Simulation summary

MoReS4 in P-3m1 | PET-OMat-S (machine-learned potential) (remark: doubtful: it includes the strain energy of another functional's geometry) | formation energy per atom -0.6 eV/atom
MgPdPt$_{4}$Sb in P4/mmm, (001) in-plane biaxial strain of +1.5% | MACE-MPA-0 (machine-learned potential) | V/N 17 A^3/atom
Al$_{3}$InP$_{3}$Sb in Pmm2 | HSE06@PBE | calculated smallest direct gap 1.570 eV
Se$_{2}$Si in C222$_{1}$ | GGA-PBEsol | calculated band-gap energy 1.8 eV; vs lab value: Se2Si (phase not stated): band gap = 2.4 eV
PbMgAsO4F in C2/c | B3LYP | calculated smallest direct gap 5.288 eV
Au$_{3}$Ni$_{4}$ in I4/mmm, FM state | GGA-PBEsol | bulk modulus K 194 GPa
SnGe2STe2 in P-3m1, at 2 GPa | r²SCAN (remark: doubtful) | density of states within about 0.2 eV of the Fermi energy 0.048 states/eV per atom
CdGePSb in Pc, P1 ordered phase, 50% dissimilar pairs | MACE-MPA-0+D3(BJ) (machine-learned potential) | formation energy per atom 0.1 eV/atom
NbS$_{4}$Te$_{2}$W$_{2}$ in P3m1 | rev-vdW-DF2 | density of states within about 0.2 eV of the Fermi energy 0.387 states/eV per atom
C$_{16}$H$_{8}$Te$_{3}$ in P2$_{1}$2$_{1}$2$_{1}$ | LDA | formation energy per atom 0.2 eV/atom
Pt$_{3}$W$_{2}$ in I4/mmm | SCAN (remark: doubtful: it includes the strain energy of another functional's geometry) | formation energy per atom -0.3 eV/atom
NbSn$_{2}$ in Fddd | r²SCAN | maximum first-shell bond length around tin 3.658 Å
Hg$_{3}$Se$_{3}$SnTe in Amm2 | WC | formation energy per atom -0.3 eV/atom
InTe-I | LDA | power reflection coefficient at 589 nm 54.34 % | refractive index at a wavelength of 589 nm 5.269 | imaginary part of the refractive index at 589 nm 2.618 | refractive index at a wavelength of 193 nm 0.853 | imaginary part of the refractive index at 193 nm 2.155
Br$_{6}$Cs$_{2}$KY in Fm$\bar{3}$m | r²SCAN (remark: doubtful) | electron effective mass m* 1.28 mₑ
wurtzite BP | GFN1-xTB (tight binding) | V/N 12 A^3/atom; vs lab value: BP (F-43m): volume = 11.77 Å³/atom (diffraction)
Ag$_{2}$CuPS$_{4}$ in I$\bar{4}$2m | GGA-PBEsol | median optical transition energy E$_{med}$ 3.913 eV | hole conductivity effective mass (directional harmonic mean) 1.073 mₑ
CdF$_{6}$Hf in R$\bar{3}$, under 6 GPa | HSE | V/N 14 A^3/atom
A15 Mo3Si in Pm-3n, +3% biaxial strain in the (001) plane, other dimensions held | GGA-PBEsol (remark: doubtful) | density of states within about 0.2 eV of the Fermi energy 0.532 states/eV per atom
Mo in I4/mmm | HSEsol | V/N 15 A^3/atom; vs lab value: Mo (Im-3m): volume = 15.58 Å³/atom (diffraction)
C20H17ClN2O4 in P1, at 3 GPa | LDA (remark: doubtful) | hole conductivity effective mass (directional harmonic mean) 2.417 mₑ
CGaHf$_{3}$ in Pm$\bar{3}$m | LDA | formation energy per atom -0.5 eV/atom
C36H30Se6 in P-1 | LDA (remark: doubtful: it includes the strain energy of another functional's geometry) | formation energy per atom 0.1 eV/atom
Pt$_{4}$S$_{6}$Se$_{4}$Sn in P3m1, under 0.5 GPa | r²SCAN+rVV10 | calculated smallest direct gap 0.893 eV
Fe3CoPd2Ni6 in P4mm | TM | magnetic moment 1.3 μB per atom
hexagonal GeO$_{2}$, uniaxial strain ε = -0.75% along [1$\bar{1}$00] | ωB97X | calculated band-gap energy 10.5 eV; vs lab value: unstrained GeO2 (hexagonal, quartz type, P3121): band gap = 6.6 eV
HgIn$_{4}$Sb$_{4}$Te in R3m, constrained to the HgIn$_{4}$As$_{4}$Te lattice | HSE | calculated smallest direct gap 1.053 eV
GaMnPd$_{2}$ in I4/mmm | MACE-MPA-0 (machine-learned potential) | lowest zone-centre optic mode frequency (negative when imaginary) 102.2 cm^-1
CO$_{2}$ in Cmce, under 2 GPa | r²SCAN | hole conductivity effective mass (directional harmonic mean) 2.330 mₑ
HfScTi$_{5}$Zr in Amm2 | r²SCAN | formation energy per atom 0.0 eV/atom
Pb$_{5}$Se$_{4}$Te in I4/m | SOGGA (remark: doubtful: the gap is so narrow that the bands may be crossed or inverted) | calculated smallest direct gap 0.140 eV
CsCl-type CdLa in Pm-3m | r²SCAN | crystallographic density D$_{x}$ 6.865 g/cm³ | average nearest-neighbor distance ⟨d$_{NN}$⟩ 3.405 Å | lattice parameter a 3.932 Å | ⟨d⟩ from the Cd site to its 8 NNs 3.405 Å; vs lab value: a = 3.9 Å (B2 (CsCl type))